Task: estimate the DFT (r2SCAN) result for 9R-zinc sulphide (remark: without LO-TO splitting).
Answer: top zone-centre optical mode 339 cm^-1
In the lab, ZnS (F-43m) shows a highest zone-centre phonon of 276.9 cm⁻¹ (inelastic neutron scattering at room temperature).

Task: estimate the PET-OMAD-S (machine-learned potential) result for orthorhombic Al2BaS2Se2 (Cccm) (remark: without LO-TO splitting).
Answer: top zone-centre optical mode 467 cm^-1

Task: estimate the DFT (PBEsol) result for Ba2RuInO6 (Fm-3m) (+0.5% biaxial strain in the (111) plane) (remark: not the ground state; without LO-TO splitting).
Answer: top zone-centre optical mode 753 cm^-1

Task: estimate the DFT (PBEsol) result for β-MoB2 (R-3m) (remark: without LO-TO splitting).
Answer: top zone-centre optical mode 925 cm^-1